DFT results

Formula & Space group & System & Functional & Result & measured \\
\hline
BaRh$_2$ & Fd-3m, No. 227 & - & r2SCAN & highest magnetic moment on any atom 0.28 μB; volume magnetization μ$_{0M}$ 0.10 T; absolute DOS spin polarization at E$_F$ 34 %; energy change from FM to the most stable non-FM ordering 8.9 meV per magnetic atom & - \\
CaTaN$_2$ & R-3m, No. 166 & - & r2SCAN+rVV10 & minimum principal-axis plasma energy ħω_p,min 3.98 eV; flat-surface absorptance averaged over the solar spectrum 50 %; −Re(ε)/Im(ε) at a wavelength of 1550 nm 4.71; R at 1550 nm 93 %; daylight transmittance at a film thickness of 10 nm 57 %; difference in reflectivity between polarization directions at a wavelength of 1550 nm 3 points & - \\
AuSb$_8$ & P-1, No. 2 & wavelength: 633, thickness: 10 & r2SCAN, for the best-conducting or the mean polarisation & E$_{pl}$ of the lowest plasmon mode (best-conducting or average polarization) 15.61 eV & - \\
AgAuSb$_2$ & P-3m1, No. 164 & - & r2SCAN & ΔE$_f$ 0.0 eV/atom & - \\
HfZrAsI$_2$ & P3m1, No. 156 & wavelength: 633, thickness: 10 & r2SCAN & C* 5; flat-surface absorptance averaged over the solar spectrum 61 %; visible light transmittance of a 10 nm thick film 54 %; width of the photon-energy range with indefinite permittivity 0.48 eV & - \\
TlInCl$_2$ & Fm-3m, No. 225 & temperature: 300 & PET-OMat, anharmonic (SCPH), static frequency at 300 K (on a structure that the potential relaxed and DFT didn't) & static frequency of the lowest Γ-point optical phonon at 300 K from SCPH with a machine-learned potential 14 cm^-1 & - \\
LiZnAl$_6$ & Fm-3m, No. 225 & - & PBEsol & crystal density 3.05 g/cm^3; Fermi-level density of states 0.40 per eV per atom & - \\
WO$_3$ & Ima2, No. 46 & - & r2SCAN & V/N 14 Å3/atom & WO3 (P21/c): volume 13.22 Å³/atom (diffraction) \\
Rb$_2$K(TeO$_3$)F & Cm, No. 8 & - & HSE06 & computed E$_g$^dir 5.26 eV & - \\
shandite-type Ni3Pb2Se2 & R-3m & - & r2SCAN+rVV10 & crystal density 9.60 g/cm^3; decomposition energy (negative if stable) 105 meV per atom; cohesive energy (E$_{coh}$) 4.04 eV/atom; Fermi-level density of states 0.50 per eV per atom & - \\
Zr$_3$Fe$_8$In & P-4m2, No. 115 & - & r2SCAN & crystal density 7.84 g/cm^3; decomposition energy (negative if stable) 12 meV per atom; cohesive energy (E$_{coh}$) 4.90 eV/atom; Fermi-level density of states 0.52 per eV per atom & - \\
LaPt & Fm-3m, No. 225 & - & PBE & computed E$_g$ 0.0 eV & LaPt (Cmcm): band gap 0 eV (a metal, no gap) \\